When a (10$\bar{2}$)-oriented monoclinic ZnGaF$_{5}$ surface in C2/c is calculated with r2SCAN, the surface formation energy is 0.49 J/m^2.
When tetragonal BaCo$_{2}$Si$_{2}$ in I4/mmm is calculated with r2SCAN, the magnetic moment per atom is 0.00 μB/atom.
We ran r2SCAN on hexagonal Hf$_{2}$Ga in P6$_{3}$/mmc and found that its magnetic moment per atom is 0.00 μB/atom.
We ran r2SCAN on orthorhombic ordered In$_{0.8}$Al$_{0.2}$N in C222$_{1}$ and found that its magnetic moment per atom is 0.00 μB/atom.
We ran r2SCAN+rVV10 on a (001)-oriented tetragonal BaHfN$_{2}$ surface in P4/nmm and found that its surface formation energy is 0.73 J/m^2.
When CsZn4SbTe3O16 in P-1, triclinic is calculated with PBEsol, the weighted surface energy of the Wulff shape is 0.39 J/m^2, the Wulff area ratio A$_{hkl}$/A$_{total}$ for the dominant form is 40 %, the flatness of the equilibrium crystal habit is 1.4, the crystal elongation from the Wulff construction is 2.78, the Wulff shape sphericity Ψ is 0.76 and the ΔE$_{f}$ (5 nm particle) is -1.224 eV/atom.
We ran r2SCAN on perovskite NdGaO$_{3}$ (spin polarisation off) and found that its average volume per atom is 11.6 Å3/atom. Experimentally, NdGaO3 (Pnma) has a volume of 11.44 Å³/atom (diffraction).
We ran r2SCAN on a (013)-oriented orthorhombic Pt$_{2}$Al surface in Pnma and found that its WF is 5.14 eV.
When Cs7AsTe2 in P21/m is calculated with r2SCAN+rVV10, the average volume per atom is 51.0 Å3/atom.
When tetragonal Li$_{3}$InSb$_{2}$ in I$\bar{4}$2d is calculated with HSE06 with spin-orbit coupling, the HSE06 direct–fundamental gap difference including SOC is 0.13 eV and the decrease in the HSE06 bandgap on including SOC is 0.22 eV.
When monoclinic Y$_{5}$TaN$_{6}$ in C2/m is calculated with PBEsol, the bulk modulus K is 197 GPa.
We ran HSE06 on monoclinic Na$_{4}$CaPbIn$_{2}$SeS$_{7}$ in Pm and found that its calculated smallest direct gap is 0.80 eV and its calculated band gap with SOC is 0.54 eV.
We ran r2SCANh on CuNbO3 in R3c and found that its magnetic moment per atom is 0.00 μB/atom.
When orthorhombic Th$_{2}$CoSi$_{3}$ in Fmmm is calculated with r2SCAN, the modulus of elasticity in shear is 83 GPa and the modulus of elasticity is 206 GPa.
When the (112) surface of TiPt2Zn in I4/mmm is calculated with RPBE, the ΔE_H (RPBE) is -0.09 eV.
When rhombohedral Gd$_{12}$Ga$_{6}$Al$_{10}$Hf$_{3}$O$_{48}$ in R$\bar{3}$ is calculated with r2SCAN, the E$_{form}$ is -3.30 eV/atom.
When monoclinic Bi$_{2}$MgTe$_{4}$ in C2/m is calculated with r2SCAN+rVV10, the bulk modulus K is 28 GPa.
When cubic ordered Cd$_{0.25}$Zn$_{0.75}$O in P$\bar{4}$3m is calculated with HSE06, the E$_{form}$ is -1.38 eV/atom.
We ran r2SCAN on orthorhombic LuCu in Cmcm and found that its bulk modulus K is 80 GPa.
We ran HSE06 on hexagonal LaB$_{7}$C$_{3}$N$_{4}$ in P6$_{3}$/m and found that its calculated band gap is 1.90 eV.
We ran r2SCAN+rVV10 on a (100)-oriented monoclinic Zn$_{5}$In$_{2}$Sn$_{5}$N$_{12}$ surface in Pc and found that its surface formation energy is 1.76 J/m^2.
We ran r2SCAN+rVV10 on TlBi15O8F32 in P1 and found that its E$_{form}$ is -2.35 eV/atom.
We ran r2SCAN on tetragonal Zr$_{4}$NbAgIn$_{2}$ in I4/mcm and found that its E$_{form}$ is -0.20 eV/atom.
We ran r2SCAN+rVV10 on tetragonal KVN$_{2}$ in I$\bar{4}$2d and found that its magnetic moment per atom is 0.00 μB/atom.